Calculated properties

Task: estimate the HSE06 result for In3AlN4 [Pm-3m].
Answer: V/N 11.6 Å3/atom

Task: estimate the HSE06 result for a (10-10)-oriented Al5Ag surface [P-3m1] (film 5.0 angstroms in thickness).
Answer: E_vac − EF 4.28 eV

Q: What does HSE06 give for germanium replacing antimony (Ge(Sb)) (next to 4 Ga) in AlGa3Sb4 [C2221] (substituted fraction x = 1/16) (remark: doubtful: it includes the strain energy of another functional's geometry)?
A: The substitution energy is 0.96 eV.

Task: estimate the HSE06 result for La2S3 (lanthanum(III) sulfide) [Fddd].
Answer: ΔHf -2.34 eV per atom
Experimentally, La2S3 (phase not stated) has a formation enthalpy of -289 kcal/mol (298 K).

Q: What does PET-OMat-S (machine-learned potential) give for Te substituting for Se (site 1 of 5) in Mg2Cd4SSe5 [Pm] (1 in 10)?
A: The substitution energy is 0.60 eV.

Q: What does r2SCAN give for GaAlBi2 [R3m]?
A: The lattice parameter a is 4.500 Å, the c-axis length is 22.02 Å, the theoretical density is 6.638 g/cm3, the avg. NN distance rNN is 2.752 Å and the shortest interatomic contact is 2.750 Å.

Q: What does DD-RSH-CAM give for titanium replacing lithium (Ti(Li)) (site 2 of 2) in hexagonal lithium peroxide [P63/mmc] (substituted fraction x = 1/16) (remark: doubtful)?
A: The calculated widest band gap in the vicinity of the Fermi level is 3.795 eV.
Measurements on undoped LiO (P63/mmc) find an optical gap of 3.0 eV (powder, 295 K, UV/Vis diffuse reflectance).

Q: What does PBEsol give for the (010) surface of NaNiO2 [P21/c] (9.0 Å film)?
A: The magnetic moment per atom is 0.25 Bohr magnetons per atom.

Task: estimate the HISS+SOC result for Ag2TeI6 [P-31m].
Answer: calculated bandgap energy 1.84 eV

Q: What does HSE06 give for Sr4SbTe2Cl [I4/mmm]?
A: The V/N is 36.4 Å3/atom.

Task: estimate the MN15 result for Pb8Sn2Se6Te3S [Pm] (remark: doubtful: it includes the strain energy of another functional's geometry).
Answer: enthalpy of mixing ΔH_mix from the R3m end members Pb4SnSe3Te2 and Pb4SnSe3S2 6.961 meV/atom

Task: estimate the DSH result for a neutral Zn-on-Al antisite (site 2 of 2) in ZnAl2SnO6 [R3] (40-atom cell).
Answer: calculated energy of the lowest unoccupied state relative to the highest occupied state 0.000 eV, net spin magnetic moment per cell 1 μB and maximum spin magnetic moment on a single atom 0.201 μB

Task: estimate the rVV10 result for a sheet of ZrTeS4 [P2/m] (1 layer).
Answer: calculated bandgap energy 1.31 eV

Task: estimate the r2SCAN result for Al3Zn3Zr2 [Pmmm].
Answer: lattice parameter a 4.060 Å, length of lattice vector b 4.072 Å, c-axis length 8.033 Å, theoretical density 5.746 g/cm3, avg. NN distance rNN 2.846 Å and mean Al–neighbor distance (12 nearest neighbors) 2.864 Å

Task: estimate the HSE06 result for a (010)-oriented Sn2In3Ca3 surface [Cmcm] (film 11.6 angstroms in thickness) (remark: doubtful: it includes the strain energy of another functional's geometry).
Answer: surface energy γ 0.45 J/m^2

Task: estimate the r2SCAN result for In2Zn5Te8 [I-4m2].
Answer: me* 0.15 m₀